First-principles data

Task: estimate the DFT-r2SCAN result for a (012) slab of Ba3RhO5 (Immm, No. 71).
Answer: work function 2.9 eV

Q: What does r²SCAN+rVV10 give for Sr5ZrTi4O15 (R-3m)?
A: The energy of formation is -3.5 eV per atom.

Task: estimate the r²SCAN+rVV10 result for a (301) slab of CaAc2Ge2 (P4/mbm, No. 127).
Answer: surface energy 1.1 J/m²

Q: What does Boltzmann equation in the hybrid HSE06, with Te's mass set to 32.1 give for AgZnGaTe3 (C2221, No. 20) (temperature: 300, mass of: Te, mass: 32.1)?
A: The mean lattice thermal conductivity at 300 K by the Boltzmann equation in HSE06, with one element's mass changed is 3.70 W/(m K), the lattice thermal conductivity in its best direction at 300 K by the Boltzmann equation in HSE06, with one element's mass changed is 3.99 W/(m K), the lattice thermal conductivity in its worst direction at 300 K by the Boltzmann equation in HSE06, with one element's mass changed is 3.44 W/(m K), the ratio of the best direction's lattice thermal conductivity to the worst's at 300 K by the Boltzmann equation in HSE06, with one element's mass changed is 1.16, the mean lattice thermal conductivity with one isotope of each element at 300 K by the Boltzmann equation in HSE06, with one element's mass changed is 3.74 W/(m K) and the mean width of the phonons, as a share of their frequency, at 300 K by the Boltzmann equation in HSE06, with one element's mass changed is 1.31 %.

Task: estimate the DFT-r2SCAN result for a (100) slab of Bi4O4Se3 (Amm2, No. 38) (remark: perhaps lowered by a distortion).
Answer: surface energy 0.4 J/m²

Task: estimate the DFT-r2SCAN result for LiTiGa6 (P4/mmm).
Answer: resistivity at 300 K of a square wire 8 nm wide in r2SCAN, with any correction for spin-orbit coupling 30.1 μΩ cm, Drude lifetime of the electrons at 300 K in r2SCAN, with any correction for spin-orbit coupling 10.9 fs, phonon-limited resistivity at 77 K by Ziman's formula 3.16 μΩ cm, plasma energy in r2SCAN, with any correction for spin-orbit coupling 4.63 eV, rise of the phonon-limited resistivity with temperature at 300 K in r2SCAN, with any correction for spin-orbit coupling 0.364 % per K and ratio of the highest to the lowest resistivity by direction in r2SCAN, with any correction for spin-orbit coupling 1.58

Q: What does at 0 K, r²SCAN+rVV10 give for bismuth telluride iodide (BiTeI) (P3m1, No. 156)?
A: The largest clamped Pockels coefficient r is 12.42 pm/V, the largest clamped n³r is 414.7 pm/V and the clamped n³r over the permittivity along the field in the best direction is 15.91 pm/V.

Q: What does G0W0@r²SCAN give for Li2LaNb2O7 (I4/mmm, No. 139)?
A: The narrowing of the bands at the Fermi level by G0W0 from r2SCAN is -17 %, the occupied bandwidth by G0W0 from r2SCAN is 1.52 eV and the quasiparticle weight Z at the Fermi level by G0W0 from r2SCAN is 0.57.

Q: What does DFT-r2SCAN give for CsAu2In2 (C2/m)?
A: The resistivity at 300 K is 39 μΩ cm.

Q: What does r²SCAN's bands fitted to HSE06's (with spin-orbit coupling) give for Be2GeSiAs4 (I-4, No. 82)?
A: The band gap of the bands used, in HSE06 with spin-orbit coupling is 1.15 eV.

Task: estimate the DFT-r2SCAN result for zinc blende GeSi (F-43m, No. 216) (remark: without LO-TO splitting).
Answer: top optical phonon 416 cm⁻¹
Experiment gives Si0.5Ge0.5 (diamond-type random alloy, Fd-3m) a highest zone-centre phonon of 490 cm⁻¹ (film, 300 K, Raman scattering).

Q: What does derived from AMSET without the carriers' screening of phonons (r²SCAN's bands fitted to HSE06's, with spin-orbit coupling), and from the phonons' Boltzmann equation (r²SCAN+rVV10) give for imiterite (Ag2HgS2) (P21/c)?
A: The peak figure of merit with electrons at 600 K for the lattice scaled from 300 K is 0.576.

Task: estimate the DFT-r2SCAN result for aluminum tetraoxycarbide (Al4CO4) (Cmc21, No. 36).
Answer: energy of formation -2.5 eV per atom
Experimentally, it has a formation enthalpy of -2303 kJ/mol (powder, 298.15 K, vapour pressure measurements).

Task: estimate the r²SCAN, of the electrons alone, at long wavelengths result for Hg3BeTe4 (P-43m, No. 215).
Answer: birefringence 0.000 and refractive index 3.402

Task: estimate the HSE06+D3 result for Y3CuSiS7 (P63).
Answer: net moment 0.0 μB per atom

Task: estimate the r²SCAN+rVV10 result for GaAlSb2 (R3m, No. 160).
Answer: calculated band gap 0.7 eV

Task: estimate the DFT-r2SCAN result for a (11-22) slab of ThFe4Co (P-6m2, No. 187).
Answer: work function 3.7 eV

Q: What does Boltzmann equation in r²SCAN+U give for SrCaCr(PO4)2 (P-1, No. 2) (remark: without scattering by spins)?
A: The ratio of the best direction's lattice thermal conductivity to the worst's at 300 K by the Boltzmann equation in r2SCAN+U is 1.50, the lattice thermal conductivity in its worst direction at 300 K by the Boltzmann equation in r2SCAN+U is 1.62 W/(m K) and the mean lattice thermal conductivity in r2SCAN+U at 300 K is 2.04 W/(m K).

Q: What does DFT-r2SCAN give for a (11-22) slab of Sc5Ge3 (P63/mcm, No. 193)?
A: The work function is 3.5 eV.

Q: What does r²SCAN+rVV10 give for Ba2ThSe4 (Pbam, No. 55)?
A: The lattice thermal conductivity in its best direction at 300 K by the Boltzmann equation in r2SCAN is 3.30 W/(m K).

Task: estimate the DFT-HSE06 result for Cu2ZnSiTe4 (I-4, No. 82).
Answer: calculated least direct gap 1.45 eV
Experiment gives Cu2ZnSiTe4 (tetragonal, I-42m) a band gap of 1.47 eV.

Task: estimate the DFT-r2SCAN result for BaPd3Ge (Imma, No. 74).
Answer: shear modulus 27 GPa and Young's modulus 73 GPa

Q: What does DFT-r2SCAN give for ZrTi2N (P63/mmc, No. 194)?
A: The spin polarisation of the current, negative for the minority spin is 0.00 %, the lowest plasma frequency of any direction is 2.17 eV, the highest plasma frequency of any direction is 3.90 eV, the resistivity times mean free path is 11.4 10⁻¹⁶ Ω m², the resistivity times mean free path, along the best axis is 9.2 10⁻¹⁶ Ω m² and the resistivity times mean free path, along the worst axis is 22.8 10⁻¹⁶ Ω m².

Q: What does DFT-r2SCAN give for Co3Pd4 (C2/m, No. 12)?
A: The calculated band gap is 0.0 eV.